Computed values

K2NaYCl6 (potassium sodium yttrium chloride) (R-3, #148), -3% biaxial strain in the (0001) plane; HSE; strain along the (0001) plane normal: 3.566 %
LaIrGe2 (lanthanum iridium germanide) (Cmcm, #63); HSE; D(E) averaged from about 0.2 eV below to about 0.2 eV above EF: 0.375 states/eV per atom
Y2TiIr3 intermetallic (P4/mmm, #123); PET-MAD-S 1.6 (machine-learned potential); wavenumber of the lowest-lying optical phonon at the Brillouin zone centre (negative if imaginary): 58.86 cm-1
Hf5In4Al (P4/mmm); HSE; calculated E_gap: 0.00 eV
Ti3Rh6Fe2Co (C2/m); PBEsol+DMFT; maximum PM-phase persistent d-shell moment: 2.004 μ_B; largest equal-time local magnetic moment of any d shell: 2.456 μ_B
Cs2LiRhF6 (cesium lithium rhodium fluoride) (P-3m1, #164); HSE (remark: doubtful: it includes the strain energy of another functional's geometry); ΔHf: -2.59 eV atom⁻¹
HfVPd10 intermetallic (C2/m, #12); BEEF-vdW (remark: doubtful); atomic volume: 15.8 A^3/atom
L12 Fe3Pt (Pm-3m), -0.5% biaxial strain in the (111) plane; EAM (force field); atomic volume: 11.9 A^3/atom [experiment: unstrained Fe3Pt (Pm-3m): volume 14.49 Å³/atom (diffraction)]
NiN4H6O4 (C2/m), at 4 GPa; r²SCAN (remark: doubtful); directionally averaged hole effective mass (harmonic mean): 6.868 m_e
rhombohedral Bi2Se3, +3% uniaxial strain along [1-100]; r2SCAN+rVV10; calculated E_gap: 0.57 eV [experiment: unstrained Bi2Se3 (tetradymite type, R-3m): band gap 0.28 eV]
tetragonal TlInSe2; r²SCAN; compression modulus: 28 GPa
Hf4NbWN6 (hafnium niobium tungsten nitride) (Amm2, #38); GGA-PBEsol; compression modulus: 304 GPa
RuCuAl intermetallic (Imma, #74), +1% uniaxial strain along [001], other dimensions held; r²SCAN; D(E) averaged from about 0.2 eV below to about 0.2 eV above EF: 0.532 states/eV per atom; electron spin polarization in an energy window around EF: -28.04 %; largest on-site spin moment: 1.021 μ_B; strain energy Es: 1.234 meV atom⁻¹; uniaxial stress (tension positive): 3.190 GPa
Ca3Mg6BiSb2As3 (P31m, #157); BEEF-vdW; average electron effective mass: 0.13 m_e
Ti2TaOs intermetallic (P4/mmm, #123); MACE-MPA-0 (machine-learned potential); ΔHf: -0.34 eV atom⁻¹
ZnSe (zinc selenide) (P63/mmc, #194); SevenNet-l3i5 (machine-learned potential); atomic volume: 19.4 A^3/atom [experiment: ZnSe (F-43m): volume 22.76 Å³/atom (diffraction)]